Calculated properties

With HSE06@PBE, we obtain for RbLiTa2O6 (space group Fm-3m) a computed energy gap of 3.99 eV.

Calculations on rhombohedral InGaPAs (space group R3m) (+1.5% (0001) biaxial strain, out-of-plane dimension fixed) with PET-MAD-S 1.6 (machine-learned potential) (remark: without LO-TO splitting) yield a highest Γ-point phonon frequency of 312 cm⁻¹.

Calculations on cubic CsI (space group Pm-3m) (lattice parameters set to TlI values) with PET-MAD-S 1.6 (machine-learned potential) yield a polycrystalline longitudinal sound velocity of 3.180 km/s, a v_t (polycrystal) of 1.738 km/s and a θ_D^el of 170.8 K. Experiment gives unstrained CsI (CsCl type, Pm-3m) a longitudinal speed of sound of 2.225 km/s (286 K, Hill average from single-crystal constants, ultrasonic pulse), a transverse speed of sound of 1.276 km/s (286 K, Hill average from single-crystal constants, ultrasonic pulse) and a Debye temperature of 116.4 K (286 K, from elastic constants, Hill average from single-crystal constants, ultrasonic pulse).

With r2SCAN+rVV10, we obtain for Co2Pd (space group Cmcm) (no spin) a D(E) averaged from about 0.2 eV below to about 0.2 eV above E_F of 2.802 states/eV per atom.

Calculations on trigonal Zn3SeTe2 (space group P3m1) with PBEsol+D3 (remark: doubtful: it includes the strain energy of another functional's geometry) yield a formation energy of -0.43 eV per atom.

With PET-OMat-S (machine-learned potential), we obtain for monoclinic MnFe4Co3 (space group Pm) a formation energy of 0.00 eV per atom.

With PBE+U, we obtain for ScBi2FeO6 (space group R3) (+2% biaxial strain in the (0001) plane) a computed energy gap of 2.10 eV.

Calculations on trigonal SnCSi2Te8 (space group P3m1) with r²SCAN yield a D(E) averaged from about 0.4 eV below to about 0.4 eV above E_F of 0.707 states/eV per atom.

Calculations on TiN with GGA-PBEsol yield a D(E) averaged from about 0.2 eV below to about 0.2 eV above E_F of 0.406 states/eV per atom and a Fermi velocity averaged over the Fermi surface of 7.276 10⁵ m/s.

With PET-OMAD-S (machine-learned potential), we obtain for orthorhombic Au8S (space group Immm) (starting from the Immm structure) an atomic volume of 18.2 Å³/atom.

Calculations on orthorhombic GeSi2C2 (space group Imm2) with rev-vdW-DF2 yield a D(E) averaged from about 0.2 eV below to about 0.2 eV above E_F of 0.176 states/eV per atom.

With PET-MAD-S 1.6 (machine-learned potential), we obtain for tetragonal TiNbN2 (space group P4/mmm) (+1.5% shear deformation between [110] and [001]) a total energy per atom referenced to zero strain of 0.572 meV atom⁻¹ and a τ_shear of 1.105 GPa.

With GGA-PBE, we obtain for fluorite-type NiSi2 (remark: without LO-TO splitting) a highest Γ-point phonon frequency of 314 cm⁻¹.

Calculations on MoSSe (space group P-6m2) (at 1 GPa) with GFN1-xTB (tight binding) (remark: doubtful: it relaxed to a cell whose proportions differ from the given one's by over 8%) yield a computed lowest direct bandgap of 0.634 eV.

With GGA-PBEsol, we obtain for orthorhombic TaRuO4 (space group Pmmm) a formation energy of -1.96 eV per atom.

Calculations on InGaAsSb (space group Pm) with PET-OMAD-S (machine-learned potential) yield an atomic volume of 28.3 Å³/atom.

With PET-MAD-S 1.6 (machine-learned potential), we obtain for trigonal In2PAs (space group P3m1) an atomic volume of 27.0 Å³/atom.

With r²SCAN, we obtain for tetragonal CoRu3Ni2Si3 (space group I-4m2) a D(E) averaged from about 0.2 eV below to about 0.2 eV above E_F of 0.966 states/eV per atom, a degree of spin polarisation around E_F of -28.16 % and a maximum site-projected spin moment of 1.396 μ_B.

With PET-OMat-S (machine-learned potential), we obtain for TaMnSi (space group P-62m) a Voigt–Reuss–Hill shear modulus of 118.5 GPa, an E_Hill of 293.0 GPa, a second-order elastic constant C11 of 341.3 GPa, a second-order elastic constant C12 of 87.74 GPa, a second-order elastic constant C13 of 140.9 GPa and a second-order elastic constant C33 of 251.3 GPa.

With PBE+D3(BJ), we obtain for trigonal WSSe (space group P3m1) (uniaxially strained by +1.5% along [11-20]) a computed energy gap of 0.67 eV. Experiment gives WSSe (P3m1) an optical gap of 1.89 eV (film, 1 layer, 4 K, reflectance contrast and photoluminescence).

Calculations on monoclinic HfZrS4 (space group P2_1/m) with GGA-PBEsol yield an atomic volume of 19.4 Å³/atom.

With r²SCAN, we obtain for a freestanding sheet of GaTe (lattice parameters set to GaSe values) (remark: without LO-TO splitting) a highest Γ-point phonon frequency of 314 cm⁻¹.

Calculations on trigonal CaMg2PBi (space group P3m1) (+2.4% isotropic strain within the (11-20) plane) with GGA-PBEsol (remark: doubtful) yield an electron effective mass of 0.11 m0.

Calculations on rhombohedral LiBiO3 (space group R-3c) with MACE-MPA-0 (machine-learned potential) yield a min. optical phonon freq. at Γ (imag. as negative) of -131.8 cm⁻¹.

With PET-MAD-S 1.6 (machine-learned potential), we obtain for InGaAl2P4 (space group P3m1) a formation energy of -0.56 eV per atom.

With PET-OMat-S (machine-learned potential), we obtain for tetragonal Sb2S2Te (space group I4/mmm) (remark: without LO-TO splitting) a highest Γ-point phonon frequency of 267 cm⁻¹.

Calculations on tetragonal Sr2HfTiO6 (space group P4/mmm) (under 12 GPa) with GGA-PBEsol yield an a of 5.545 Å, a c of 3.954 Å, a crystal density of 6.798 g/cm³, an average nearest-neighbor distance ⟨d_NN⟩ of 2.098 Å, a minimum distance from Sr to its nearest neighbors of 2.772 Å and a longest Sr bond length in the first coordination shell of 2.785 Å.

With r²SCAN, we obtain for Al2PN (space group P-4m2) an atomic volume of 14.8 Å³/atom.

With GGA-PBEsol, we obtain for monoclinic Sn2Pb3Si3 (space group Pm) a D(E) averaged from about 0.2 eV below to about 0.2 eV above E_F of 0.304 states/eV per atom.

With PET-OMAD-S (machine-learned potential), we obtain for trigonal Si2GeSn (space group P3m1) an atomic volume of 24.0 Å³/atom.

With GGA-PBE, we obtain for cubic Ba2RuTaO6 (space group Fm-3m) a formation energy of -2.43 eV per atom.

With LDA, we obtain for Mg2SnS4 (space group Pnma) (+2.4% uniaxial strain along [010]) a hole effective mass m_h* harmonically averaged over directions of 0.883 m0.